Calculated properties

Task: estimate the PBE+D3(BJ) result for C15 KBi2 (ε_biax = +1.2% in the (001) plane) (remark: doubtful: the k-mesh, or the interpolation on it, may be too coarse).
Answer: average volume per atom 35.4 A^3/atom

Task: estimate the AM05 result for ordered Mg0.25Cd0.75O [P3m1] (-0.5% [0001] uniaxial strain).
Answer: average volume per atom 15.3 A^3/atom

Q: What does MACE-MPA-0 (machine-learned potential) give for ordered Sn0.5Si0.5O2 [Cmmm] (-0.5% [100] uniaxial strain)?
A: The average volume per atom is 10.2 A^3/atom.

Q: What does MACE-MPA-0+D3(BJ) (machine-learned potential) give for Na2NbPO6 [R32]?
A: The average volume per atom is 14.1 A^3/atom.

Q: What does PET-OMat-S (machine-learned potential) give for V2MoN3 [Immm]?
A: The average volume per atom is 9.3 A^3/atom.

Q: What does DFT (PBE) give for NaCl-type silver chloride?
A: The average volume per atom is 22.0 A^3/atom.
Experiment gives AgCl (Fm-3m) a volume of 21.33 Å³/atom (diffraction).

Task: estimate the SevenNet-0 (machine-learned potential) result for strontium nitride chloride (Sr2NCl) [R-3m].
Answer: average volume per atom 23.6 A^3/atom
Measurements on Sr2NCl (R-3m) find a volume of 22.81 Å³/atom (diffraction).

Q: What does rev-vdW-DF2 give for SnGeTe2 [Pmn21]?
A: The average volume per atom is 30.0 A^3/atom.